Simulation summary

PBEsol run on GeSi3 (P-4m2) finished: G_Hill = 59.32 GPa, aggregate Young's modulus Y (VRH) = 145.2 GPa, elastic stiffness constant C11 = 174.9 GPa, elastic stiffness constant C12 = 30.74 GPa, elastic stiffness constant C13 = 57.62 GPa
PBE run on Sn2GeSi5 (Cm) finished: lowest q = 0 optical phonon frequency ν_opt (minus sign if imaginary) = 64.84 cm^-1
PBEsol run on europium(II) hydride (No. 62), +0.75% (001) biaxial strain finished: first-shell H bond distance (max.) = 2.912 Å, lattice strain perpendicular to the (001) planes = -0.465 %
MACE-MPA-0 (machine-learned potential) run on aluminum indium nitride Al3InN4 (No. 139) finished: mean atomic volume = 9.7 Å^3/atom
mBJ run on TiSiO4 (Cmmm) finished: CBM effective mass = 1.11 m_0
PET-OMAD-S (machine-learned potential) run on silver lithium sulfide AgLiS (No. 63), +1% (010) biaxial strain finished: E(ε) − E(0) = 0.529 meV/atom, average in-plane normal stress (+ tensile, − compressive) = 0.457 GPa
r²SCAN run on HfPtGe2 (Pmn21) finished: first-shell Ge bond distance (max.) = 2.815 Å
PBEsol run on Cd5ZnS5Se (No. 3), under uniaxial strain of -3% in the [001] direction finished: calculated direct band gap = 0.977 eV
r²SCAN+rVV10 run on scandium tantalum chloride ScTaCl8 (No. 3) finished: CBM effective mass = 2.86 m_0
r²SCAN run on Si5C7 (No. 8), +1% (010) biaxial strain finished: mean atomic volume = 10.7 Å^3/atom
PBE run on indium scandium aluminum nitride In4ScAl3N8 (No. 8) finished: harmonic average of the effective mass of holes over crystal directions = 0.496 m_0
MACE-MPA-0 (machine-learned potential) run on intermetallic La2Ag4MgCd (No. 123) (remark: without LO-TO splitting) finished: ω_max(Γ) = 154 cm^-1
AM05 run on hcp Co (P63/mmc) finished: density of states within about 0.2 eV of the Fermi energy = 0.851 states/eV per atom, electron spin polarization in an energy window around EF = -62.40 %, G_Hill = 123.1 GPa, aggregate Young's modulus Y (VRH) = 316.4 GPa, elastic stiffness constant C11 = 416.3 GPa, elastic stiffness constant C12 = 192.1 GPa [measured: shear modulus = 79.3 GPa, Young's modulus = 203 GPa (polycrystal, 298 K), C11 = 307.1 GPa (hexagonal, single crystal, adiabatic), C12 = 165 GPa (hcp, single crystal, 298 K, adiabatic)]
PBE0+D4 run on w-boron nitride finished: calculated direct band gap = 10.73 eV [measured: BN (hexagonal (layered), P63/mmc): smallest direct gap = 6.42 eV (film, 300 K, photocurrent excitation spectroscopy)]
LDA run on indium gallium aluminum phosphide InGa3AlP5 (No. 160) (remark: doubtful: it includes the strain energy of another functional's geometry) finished: heat of formation = -0.37 eV/atom
PBE run on lutetium vanadium germanide Lu2V3Ge4 (No. 14) finished: magnetization M = 0.00 μB per atom
PET-MAD-S 1.6 (machine-learned potential) run on cadmium tin phosphide (No. 156), under uniaxial strain of +1.5% in the [11-20] direction finished: mean atomic volume = 25.9 Å^3/atom
PBE run on Ba2Ti2N3F3 (No. 8), +2.4% biaxial strain in (010), no Poisson relaxation finished: average nearest-neighbor distance ⟨dNN⟩ = 2.114 Å, minimum distance from F to its nearest neighbors = 2.091 Å, first-shell F bond distance (max.) = 2.144 Å
optB88-vdW run on indium copper oxide InCu7O4 (No. 12), +2.4% (001) biaxial strain (remark: doubtful) finished: CBM effective mass = 0.96 m_0
PET-OMat-S+D3(BJ) (machine-learned potential) run on anatase TiO2 (I41/amd), -1% uniaxial strain along [110] finished: lowest q = 0 optical phonon frequency ν_opt (minus sign if imaginary) = 116.4 cm^-1
PBEsol run on GeSi3O8 (No. 156) finished: a-axis length = 5.340 Å, unit-cell edge length c = 8.743 Å, mass per unit volume = 2.191 g/cc, average nearest-neighbor distance ⟨dNN⟩ = 1.617 Å
PBEsol run on lithium lanthanum titanium oxide LiLaTi2O6 (No. 121) (remark: doubtful) finished: CBM effective mass = 0.70 m_0
MACE-MPA-0 (machine-learned potential) run on intermetallic FeCoMn2 (No. 225) finished: mean atomic volume = 11.7 Å^3/atom
SevenNet-l3i5 (machine-learned potential) run on In2Ga2SeTe3 (No. 42) finished: mean atomic volume = 30.7 Å^3/atom
PBE run on Sc2InGaO6 (P-6m2) finished: harmonic average of the effective mass of holes over crystal directions = 1.208 m_0
r²SCAN run on indium bismuthide (No. 225) finished: mean atomic volume = 30.5 Å^3/atom [measured: InBi (P4/nmm): volume = 29.88 Å³/atom (diffraction)]
PBE run on barium strontium zirconium oxide BaSr2Zr3O9 (No. 123) (remark: doubtful: it includes the strain energy of another functional's geometry) finished: heat of formation = -3.25 eV/atom
PBE run on gallium aluminum arsenide GaAlAs2 (No. 21), +3% (010) biaxial strain finished: a-axis length = 5.922 Å, cell parameter along the b axis = 16.78 Å, unit-cell edge length c = 5.924 Å, mass per unit volume = 4.173 g/cc, average nearest-neighbor distance ⟨dNN⟩ = 2.514 Å, minimum distance from As to its nearest neighbors = 2.510 Å
PBEsol run on Ta6CN2 (C2/m), +2.4% biaxial strain in the (001) plane finished: density of states within about 0.2 eV of the Fermi energy = 0.396 states/eV per atom, E(ε) − E(0) = 17.29 meV/atom, average in-plane normal stress (+ tensile, − compressive) = 8.831 GPa
HSE06+D3(BJ)-ATM run on MgScGaSnN4 (Pm), +3.6% biaxial strain in the (100) plane, other dimensions held finished: calculated Eg = 2.09 eV
PBE+U run on PbFe2O3 (P21/m) finished: heat of formation = -1.39 eV/atom
PBEsol run on NaMgHCl2 (P2/m) (remark: without LO-TO splitting) finished: ω_max(Γ) = 1662 cm^-1